First-principles data

According to HSE06, Sc5Se6Y (C2/m, No. 12) has a computed E_gap of 0.0 eV.

At the HSE06 level, O7Sc3Ta (C222_1, No. 20) shows a computed E_gap of 5.1 eV.

According to HSE06, GaI4NaRb2 (P2/m, No. 10) has a computed E_gap of 3.8 eV.

According to r²SCAN+rVV10, monoclinic germanium monophosphide (C2/m, No. 12) has a computed E_gap of 0.7 eV. Experiment gives GeP (C2/m) a band gap of 0.9 eV.

According to HSE06, CmAlH6 (R-3m, No. 166) has a computed E_gap of 3.0 eV.

According to HSE06, GaO8RuSr4 (Cmmm, No. 65) has a computed E_gap of 2.7 eV.

At the HSE06 level, Nb6O21Sr7 (R-3, No. 148) shows a computed E_gap of 0.0 eV.

According to HSE06, FNpSe (P-6m2, No. 187) has a computed E_gap of 1.4 eV.

According to HSE06, Cs3F7Ti (P4/mbm, No. 127) has a computed E_gap of 5.2 eV.

At the r2SCAN level, CoIn3Si2Y3 (P-62m, No. 189) shows a computed E_gap of 0.0 eV.

At the HSE06 level, AgBr8Co2K3 (P-3m1, No. 164) shows a computed E_gap of 3.5 eV.

According to r²SCAN+rVV10, AlBiGa2Se6 (C2/c, No. 15) has a computed E_gap of 1.7 eV.

At the HSE06 level, Na3OsBr8 (C222) shows a computed E_gap of 0.3 eV.

According to HSE06, Bi2CaSe4 (Cmcm, No. 63) has a computed E_gap of 1.3 eV.

According to r²SCAN+U, Fe5Nd3O12 garnet (remark: 4f levels left out) has a computed E_gap of 2.1 eV.

According to HSE06, elemental phosphorus (P-3m1, No. 164) has a computed E_gap of 0.8 eV. When P (black phosphorus) is measured, the band gap is 0.3 eV (layered).